We ran r²SCAN on ferberite (FeWO4) (space group P2/c, no. 13) and found that its volume is 11.0 Å³/atom. In the lab, it shows a volume of 11.26 Å³/atom (diffraction).
We ran r²SCAN on BaSnGeSbAs (space group P42, no. 77) (temperature: 300) and found that its lattice thermal conductivity along c at 300 K by the Boltzmann equation in r2SCAN is 0.43 W/(m K).
When Cu2MgPtO4 (space group P2/m, no. 10) is calculated with r2SCAN+U, the net magnetic moment is 0.00 μB/atom.
When chalcopyrite CuAlTe2 is calculated with r²SCAN, the change of the mean refractive index with pressure is -3.34 10⁻³ per GPa, the largest stress-optic coefficient is 41.67 per TPa, the largest acousto-optic figure of merit for longitudinal sound is 22.79 10⁻¹⁵ s³/kg and the largest Brillouin figure n⁷p²/ρv is 138.8 10⁻⁹ m² s/kg.
When a (010)-oriented surface of SiTe2 (space group Ibam, no. 72) is calculated with r²SCAN, the surface energy is 0.05 J/m2.
When ZnBe2S3 (space group Imm2, no. 44) (temperature: 300) is calculated with r²SCAN, the lattice thermal conductivity along c at 300 K by the Boltzmann equation in r2SCAN is 26.68 W/(m K).
We ran r²SCAN on Ca2CrRe2O12 (space group Pbcn, no. 60) and found that its bulk modulus is 11 GPa.
When RbTlHg2Cl6 (space group P4/mmm, no. 123) is calculated with HSEsol (remark: without LO-TO splitting), the highest zone-center phonon frequency is 299 cm-1.
When Li5C16F3 (space group P321, no. 150) is calculated with r²SCAN, the bulk modulus is 127 GPa.
When Ag3Zn5Al3 (space group P3m1, no. 156) is calculated with G0W0@r2SCAN, the inelastic mean free path of electrons at 5 eV by G0W0 is 4.2 nm, the lifetime of holes at 2 eV by G0W0 is 12.8 fs and the inelastic mean free path of holes at 2 eV by G0W0 is 13.6 nm.
When K2(NO3)(N3) (space group P-421m, no. 113) is calculated with r2SCAN+rVV10, the shear modulus is 15 GPa and the Young's modulus is 37 GPa.
When CuBO2 (space group R-3m) is calculated with r2SCAN+U, the density is 5.86 g/cm³ and the energy above competing phases is 697 meV/atom.